First-principles data

compound, symmetry, method, remark, result, expt.
Sr₈Ca₁₅MnSb₁₆, "Cm, No. 8", HSEsol, -, largest atomic magnetic moment 4.60 Bohr magnetons; spontaneous magnetization 0.04 T, -
La₆Fe₁₃Al, "I4/mcm, No. 140", r²SCAN, the magnetic order is undecided, largest atomic magnetic moment 2.90 Bohr magnetons; spontaneous magnetization 0.00 T; magnitude of the spin polarization at the Fermi level 0.00 %; energy of the lowest non-ferromagnetic order relative to the ferromagnetic state -1 meV per magnetic atom, -
NdCoGaH, "P4/nmm, No. 129", r²SCAN, 4f moments left out, largest atomic magnetic moment 1.40 Bohr magnetons; spontaneous magnetization 0.00 T; magnitude of the spin polarization at the Fermi level 0.00 %; energy of the lowest non-ferromagnetic order relative to the ferromagnetic state -60 meV per magnetic atom, -
Ga2VO4, Imma, r2SCANh, -, largest atomic magnetic moment 2.15 Bohr magnetons; spontaneous magnetization 0.00 T, -
Yb2Sn2O7, Fd-3m, r²SCAN, the magnetic order is undecided, largest atomic magnetic moment 0.90 Bohr magnetons; spontaneous magnetization 0.17 T; energy of the lowest non-ferromagnetic order relative to the ferromagnetic state 0.0 meV per magnetic atom, "ordered moment 1.1 μB (for Yb, at 0.052 K, by neutron diffraction, on a powder)"
TiFe2Co5, Pbam, r²SCAN, -, largest atomic magnetic moment 2.98 Bohr magnetons; spontaneous magnetization 1.61 T; magnitude of the spin polarization at the Fermi level 37 %; energy of the lowest non-ferromagnetic order relative to the ferromagnetic state 143 meV per magnetic atom, -
Mn₂Co₅SiB₂, "P4/mbm, No. 127", r²SCAN, -, largest atomic magnetic moment 3.39 Bohr magnetons; spontaneous magnetization 1.14 T; magnitude of the spin polarization at the Fermi level 26 %; energy of the lowest non-ferromagnetic order relative to the ferromagnetic state 50 meV per magnetic atom, -
LiCuFeO4, Imma, r²SCAN, -, largest atomic magnetic moment 2.97 Bohr magnetons; spontaneous magnetization 0.00 T; energy of the lowest non-ferromagnetic order relative to the ferromagnetic state -202 meV per magnetic atom, -
Zn₁₆O₁₅N, "Cm, No. 8", B3LYP, the magnetic order is undecided, largest atomic magnetic moment 0.53 Bohr magnetons; spontaneous magnetization 0.00 T; energy of the lowest non-ferromagnetic order relative to the ferromagnetic state -1 meV per magnetic atom, -
Ni₆AlGe, "Fm3̄m, No. 225", r²SCAN, -, largest atomic magnetic moment 0.25 Bohr magnetons; spontaneous magnetization 0.16 T; magnitude of the spin polarization at the Fermi level 67 %; energy of the lowest non-ferromagnetic order relative to the ferromagnetic state 11 meV per magnetic atom, -
NiFeV₄O₁₂, "C2, No. 5", r2SCAN+U, the magnetic order is undecided, largest atomic magnetic moment 3.43 Bohr magnetons; spontaneous magnetization 0.29 T; energy of the lowest non-ferromagnetic order relative to the ferromagnetic state 0.0 meV per magnetic atom, -
Bi7MnV8O32, P1, r²SCAN, the magnetic order is undecided, largest atomic magnetic moment 3.19 Bohr magnetons; spontaneous magnetization 0.07 T; energy of the lowest non-ferromagnetic order relative to the ferromagnetic state 0.0 meV per magnetic atom, -
Fe4Ti2O9, P1, r2SCAN+U, -, largest atomic magnetic moment 3.89 Bohr magnetons; spontaneous magnetization 0.00 T; energy of the lowest non-ferromagnetic order relative to the ferromagnetic state -125 meV per magnetic atom, -
Ti6N5, C2/m, r²SCAN, the magnetic order is undecided, largest atomic magnetic moment 0.09 Bohr magnetons; spontaneous magnetization 0.03 T; magnitude of the spin polarization at the Fermi level 0.00 %; energy of the lowest non-ferromagnetic order relative to the ferromagnetic state 2 meV per magnetic atom, -
CaMnB2O5, P21/c, r2SCAN+U, -, largest atomic magnetic moment 4.25 Bohr magnetons; spontaneous magnetization 0.00 T; energy of the lowest non-ferromagnetic order relative to the ferromagnetic state -21 meV per magnetic atom, -
Co₅Ni, "P6̄2m, No. 189", r²SCAN, -, largest atomic magnetic moment 1.91 Bohr magnetons; spontaneous magnetization 1.74 T; magnitude of the spin polarization at the Fermi level 69 %; energy of the lowest non-ferromagnetic order relative to the ferromagnetic state 145 meV per magnetic atom, -